First-principles data

nickel monosilicide (NiSi) [Pmmn], Cu atom occupying a Ni lattice site, 1/16 substitution | r2SCAN (remark: doubtful: the k-mesh, or the interpolation on it, may be too coarse) | a-axis length: 2.952 Å | lattice parameter b: 3.294 Å
ditantalum silicide (Ta2Si) [I4/mcm] | r2SCAN | a-axis length: 6.169 Å | c-axis length: 5.048 Å [lab value: a = 6.157, c = 5.04 Å (CuAl2 type)]
NbSF2 [P4/mmm], Sc atom occupying a Nb lattice site, 1/8 substitution | PBEsol | a-axis length: 4.051 Å | c-axis length: 4.702 Å | average distance from the dopant site to its 4 nearest neighbors: 2.046 Å | atomic volume change ΔΩ/Ω0: 0.419 %
Si4GeC3 [P-43m], N atom occupying a C lattice site, 16.7% N-doped | r2SCAN | a-axis length: 4.641 Å | average distance from the dopant site to its 4 nearest neighbors: 1.979 Å | atomic volume change ΔΩ/Ω0: -1.197 %
PtSSe [P3m1], Al atom occupying a Pt lattice site (next to 6 Se), 1/8 substitution | PBE+D3(BJ) | a-axis length: 3.625 Å | c-axis length: 10.25 Å | average distance from the dopant site to its 6 nearest neighbors: 2.523 Å | atomic volume change ΔΩ/Ω0: -1.391 %
2H-molybdenum disulfide, P atom occupying a S lattice site, 6.25% P-doped | PBE+D3(BJ) | a-axis length: 3.158 Å | c-axis length: 11.86 Å | average distance from the dopant site to its 3 nearest neighbors: 2.410 Å | atomic volume change ΔΩ/Ω0: -1.120 %
CoNiSn4 [P4/mmm], Fe atom occupying a Ni lattice site, 1/4 substitution | PBEsol | a-axis length: 4.341 Å | c-axis length: 6.141 Å | average distance from the dopant site to its 8 nearest neighbors: 2.643 Å | atomic volume change ΔΩ/Ω0: -0.182 %
C54 titanium disilicide | LDA | a-axis length: 4.737 Å | lattice parameter b: 8.140 Å | c-axis length: 8.448 Å | crystal density: 4.243 g/cc | average distance from each atom to its closest neighbor: 2.510 Å | shortest nearest-neighbor distance: 2.505 Å [lab value: a = 4.8, b = 8.268, c = 8.552 Å (diffraction, on the paper's own axes), density = 4.126 g/cm³ (C54, X-ray)]
TaSiC2 [R3m], B substituting for Si, 1 in 7 | PBE | a-axis length: 3.195 Å
SnSi3O8 [C2/m] | r2SCAN | a-axis length: 8.559 Å | lattice parameter b: 5.666 Å | c-axis length: 4.346 Å | crystal density: 5.217 g/cc | average distance from each atom to its closest neighbor: 1.804 Å | average distance between Sn and its 6 nearest neighbours: 2.012 Å
GaAl5N6 [P31m] | PBEsol | a-axis length: 5.409 Å | c-axis length: 5.024 Å | crystal density: 3.766 g/cc | average distance from each atom to its closest neighbor: 1.895 Å | shortest nearest-neighbor distance: 1.885 Å
Be2YN2Br [P-6m2] | r2SCAN | a-axis length: 3.154 Å | c-axis length: 8.717 Å